First-principles data

- intermetallic CuSn4 in Ccce, (010) plane strained biaxially by +1.5%: PET-MAD-S 1.6 (machine-learned potential) (remark: doubtful) average volume per atom 25.4 Å³/atom
- NbFeSb in F-43m, +4.5% shear strain between [001] and [110]: GGA-PBEsol strain energy E_s 7.875 meV atom⁻¹, tangential stress 3.290 GPa
- CdSnPAs in R3m, -2.4% uniaxial strain along [0001], other dimensions held: PBE+D3 electronic DOS in a window of about ±0.2 eV centered on the Fermi energy 0.223 states/eV per atom, avg. Fermi velocity v_F 3.569 10⁵ m/s, strain energy E_s 4.594 meV atom⁻¹, uniaxial tensile stress (negative in compression) -2.297 GPa
- CaMg2 in P63/mmc: GGA-PBEsol average volume per atom 27.6 Å³/atom [observed: volume = 28.74 Å³/atom (293 K, diffraction)]